DFT results

With GGA-PBEsol, we obtain for Cd2SeTe (R3m) (-1.5% biaxial strain in the (0001) plane) a strain energy of 3.732 meV per atom and an average in-plane stress (σ$_{xx}$ + σ$_{yy}$)/2 (tensile > 0) of -1.182 GPa.
Calculations on a two-dimensional crystal of NiBr$_{2}$ (nickel dibromide) with PW91+U yield a theoretical E$_{g}$ of 2.5 eV.
With revPBE, we obtain for Ni (nickel) a volume of 11 Å^3/atom. As measured, it has a volume of 10.94 Å³/atom (diffraction).
Calculations on orthorhombic HfGe$_{2}$NbO$_{8}$ (C222) (uniaxially strained by -2.4% along [010]) with GGA-PBE yield an a-axis length of 5.541 Å, a b of 9.955 Å, a unit-cell parameter c of 5.541 Å, a density ρ of 5.918 g/cm3, an avg. NN distance r$_{NN}$ of 1.990 Å and a distance from oxygen to the closest atom in its first coordination shell of 1.972 Å.
With AM05, we obtain for B1 hafnium monocarbide a Poisson's ratio (Hill) of 0.198, a polycrystalline longitudinal sound velocity of 6.327 km s⁻¹, a v$_{t}$ (polycrystal) of 3.883 km s⁻¹ and a Debye temperature derived from elastic moduli of 554.2 K. As measured, it has a Poisson's ratio of 0.18 (cubic) and a Debye temperature of 549 K (NaCl type, calorimetric).
With GGA-PBE, we obtain for tetragonal NbRuSr$_{2}$O$_{6}$ (P4/mmm) ((110) biaxial strain, ε = +1.6%) an a-axis length of 4.040 Å, a unit-cell parameter c of 8.101 Å, a density ρ of 5.845 g/cm3, an avg. NN distance r$_{NN}$ of 2.149 Å, a distance from niobium to the closest atom in its first coordination shell of 1.980 Å and a d$_{max}$ from Nb to its first coordination shell of 2.020 Å.
Calculations on rhombohedral PtRh$_{5}$B$_{6}$ (R32) with GGA-PBE yield an electronic density of states near the Fermi level (within about 0.4 eV) of 0.238 states/eV per atom.
Calculations on trigonal AlGaAs$_{2}$ (P3m1) with r²SCAN yield an enthalpy of formation of -0.5 eV atom⁻¹.
Calculations on trigonal ZrSSe (P3m1) with r²SCAN+rVV10 yield an elastic stiffness coefficient c$_{33}$ of 36.69 GPa, an elastic stiffness coefficient c$_{44}$ of 10.21 GPa and a Poisson's ratio (Hill) of 0.222.
With GGA-PBE, we obtain for tetragonal Hf$_{2}$SrBaO$_{6}$ (P4$_{2}$/mcm) a density ρ of 7.824 g/cm3, an avg. NN distance r$_{NN}$ of 2.224 Å, an a-axis length of 5.866 Å and a unit-cell parameter c of 8.364 Å.
With WC, we obtain for Ba4SrO5 (I4/mmm) a volume of 20 Å^3/atom.
Calculations on orthorhombic Sn$_{2}$CuAuNi$_{4}$ (Amm2) (uniaxially strained by +0.5% along [100]) with GGA-PBEsol yield a d$_{max}$ from Cu to its first coordination shell of 2.807 Å and an average strain perpendicular to the loading direction of -0.193 %.
With PET-MAD-S 1.6 (machine-learned potential), we obtain for orthorhombic NiSb$_{2}$ (nickel diantimonide) (Pnnm) ((010) biaxial strain, ε = -1.6%) a lowest zone-centre optic mode frequency (negative when imaginary) of 87.70 cm^-1.
Calculations on HfTiO4 (P2/c) (+0.8% biaxial strain in the (001) plane) with PET-OMat-S (machine-learned potential) yield a volume of 11 Å^3/atom.
Calculations on monoclinic NbHfN$_{2}$ (P2/m) with r²SCAN yield a density ρ of 11.18 g/cm3 and an avg. NN distance r$_{NN}$ of 2.229 Å.
Calculations on B1 yttrium monoselenide ((001) biaxial strain, ε = -2%) with GGA-PBE (remark: without LO-TO splitting) yield a highest Γ-point phonon frequency of 225 cm^-1.
Calculations on tetragonal FeO (ferrous oxide) (I$\bar{4}$m2) with PBEsol+U yield an electronic density of states near the Fermi level (within about 0.4 eV) of 0.847 states/eV per atom and a highest spin moment of any atom of 3.555 μB. When FeO (Fm-3m) is measured, the ordered moment is 4.03 μB (for Fe, for the composition Fe₀.₉₉O, at 8 K, by neutron diffraction, on a powder).
Calculations on tetragonal CdGa$_{2}$S$_{4}$ (cadmium thiogallate) (I$\bar{4}$) with HSE06@PBE yield a theoretical minimum direct band gap of 3.394 eV. In experiments on it, the smallest direct gap is 3.25 eV (thiogallate, 300 K, forbidden transition, optical).
With GGA-PBEsol, we obtain for rhombohedral BiLaO$_{3}$ (R3c) (uniaxially strained by +2% along [0001]) a theoretical E$_{g}$ of 3.1 eV.
Calculations on trigonal InScYN$_{3}$ (P$\bar{3}$m1) ((0001) biaxial strain, ε = +2%) with GGA-PBE (remark: doubtful) yield a strain energy of 11.74 meV per atom.
With SevenNet-l3i5 (machine-learned potential), we obtain for trigonal ZnHgSe$_{2}$ (P3m1) a lowest zone-centre optic mode frequency (negative when imaginary) of 33.86 cm^-1.
With GGA-PBEsol, we obtain for hexagonal NiCu$_{5}$ (P$\bar{6}$m2) a net magnetization of 0.0 Bohr magnetons per atom.
With PBE+U, we obtain for Mn2Se3O8 (C2/c) an a-axis length of 13.19 Å, a b of 5.523 Å, a unit-cell parameter c of 12.07 Å and a conventional unit-cell parameter β of 99.90 degrees.
With GGA-PBE, we obtain for tetragonal MnCo$_{3}$Fe$_{4}$ (P4/mmm) a theoretical E$_{g}$ of 0.0 eV.
Calculations on brownmillerite In$_{2}$Sr$_{2}$O$_{5}$ (uniaxially strained by +0.8% along [100]) with GGA-PBEsol yield a strain energy of 0.231 meV per atom and an applied uniaxial stress (σ > 0 for tension) of 0.821 GPa.
With MACE-MPA-0 (machine-learned potential), we obtain for PtPdSi (P3m1) a compression modulus of 162 GPa.
With GGA-PBEsol, we obtain for orthorhombic Hf$_{3}$ZrO$_{8}$ (C222) ((010) biaxial strain, ε = -1%) (remark: doubtful) a harmonic average of the effective mass of holes over crystal directions of 1.171 m0.
With r²SCAN, we obtain for 3C-SiC (F-43m) a volume of 10 Å^3/atom. Experiment gives SiC (F-43m) a volume of 10.35 Å³/atom (diffraction).
With PET-OMat-S (machine-learned potential), we obtain for tetragonal Cu$_{2}$Pt$_{2}$Co$_{3}$ (I4/mmm) (remark: without LO-TO splitting) a highest Γ-point phonon frequency of 234 cm^-1.
With HSE06@PBE, we obtain for tetragonal Cd$_{2}$SSe (P$\bar{4}$m2) (uniaxially strained by -1% along [100]) a theoretical minimum direct band gap of 1.471 eV.
With GGA-PBEsol, we obtain for cubic AlKCs$_{2}$I$_{6}$ (Fm$\bar{3}$m) a volume of 44 Å^3/atom.
Calculations on monoclinic Al$_{3}$PAsSb (Cm) with GGA-PBE yield a density ρ of 3.458 g/cm3, an avg. NN distance r$_{NN}$ of 2.462 Å, an a-axis length of 21.37 Å, a b of 4.117 Å, a unit-cell parameter c of 7.141 Å and a conventional unit-cell parameter β of 109.4 degrees.